Calculated properties

Fe7Sn7F34 [C2/m] by LDA+U (remark: not the ground state) → volume 13 Å3/atom
LiPtPd2 [P4/mmm] by DFT (PBEsol) → volume 14 Å3/atom
ZrVCu2Si4 [P4mm] by HSE06 hybrid DFT → volume 14 Å3/atom
HoSe [I4/mmm] by PET-OMat-S (machine-learned potential) → volume 24 Å3/atom; vs experiment: HoSe (Fm-3m): volume = 22.74 Å³/atom (diffraction)
CdSiO3 [Pnma] by r2SCAN meta-GGA → volume 9 Å3/atom; vs experiment: CdSiO3 (P21/c): volume = 12.62 Å³/atom (293 K, diffraction)
Mg4Zn2S3Te3 [P3m1], at 3 GPa by DFT (PBEsol) → volume 25 Å3/atom
MgHgZn4Te6 [P3m1] by DFT-LDA → volume 30 Å3/atom
Cd2Pb3Sn3S8 [Pmm2], +1% uniaxial strain along [100] by SOGGA → volume 23 Å3/atom
AlCoNi2C [P4/mmm] by DFT (PBEsol) → volume 10 Å3/atom
CaAgAs [P-6m2] by DFT-LDA → volume 22 Å3/atom; vs experiment: CaAgAs (P-62m): volume = 21.32 Å³/atom (diffraction)
HfPd2In [P4/mmm] by optB88-vdW → volume 19 Å3/atom
Gd3Pd3AlGa2 [Amm2] by DFT (PBEsol) → volume 19 Å3/atom
Co4Al3Si [P4/mmm], at 2.5 GPa by r2SCAN meta-GGA → volume 11 Å3/atom
Na3AlF6 [I4/mmm], at 10 GPa by MS-PBEl → volume 13 Å3/atom; vs experiment: Na3AlF6 (P21/c) at ambient pressure: volume = 11.79 Å³/atom (295 K, diffraction)
ordered Zr0.5Ti0.5O2 [P2/c], -1% biaxial strain in the (010) plane by DFT (PBEsol) → volume 10 Å3/atom
V3Cr2 [R-3m] by SevenNet-l3i5 (machine-learned potential) → volume 13 Å3/atom
Ti4MoSi3 [Cmmm], at 2 GPa by r2SCAN meta-GGA → volume 15 Å3/atom
Sb4MnSe8 [R-3m], +2.4% biaxial strain in the (0001) plane by SevenNet-l3i5 (machine-learned potential) → volume 28 Å3/atom
CoNiC2 [Pm] by PET-OMat-S (machine-learned potential) → volume 8 Å3/atom
cubic K3AlF6, started as Immm by PBEsol+D3(BJ) → volume 15 Å3/atom
LiF5 [I41/amd] by r2SCAN meta-GGA → volume 11 Å3/atom
NbCoSi [F-43m] by DFT-LDA → volume 14 Å3/atom
CdCu6In [P-6m2] by PET-OMat-S (machine-learned potential) → volume 14 Å3/atom
PdPt5 [C2/m] by EAM (force field) → volume 15 Å3/atom
AgTlMnTe2 [F222] by SevenNet-l3i5 (machine-learned potential) → volume 30 Å3/atom
Zn3In2Se6 [R3] by MACE-MPA-0 (machine-learned potential) → volume 27 Å3/atom
B5AlP5As [P3m1], +3% uniaxial strain along [11-20] by r2SCAN meta-GGA → volume 14 Å3/atom
SiP [R-3m] by r²SCAN+rVV10 → volume 20 Å3/atom; vs experiment: SiP (Cmc21): volume = 20.64 Å³/atom (293 K, diffraction)
arsenopyrite-type IrN2, +0.5% uniaxial strain along [010] by DFT (PBEsol) → volume 9 Å3/atom
Hf3Mo2Se9Te [P3m1] by rVV10 → volume 24 Å3/atom
B2 RuAl [Pm-3m], -1.6% biaxial strain in the (110) plane by LAK → volume 13 Å3/atom; vs experiment: unstrained RuAl (Pm-3m): volume = 13.39 Å³/atom (diffraction)
Hf2TaCoSi4 [Pmm2] by MACE-MPA-0 (machine-learned potential) → volume 15 Å3/atom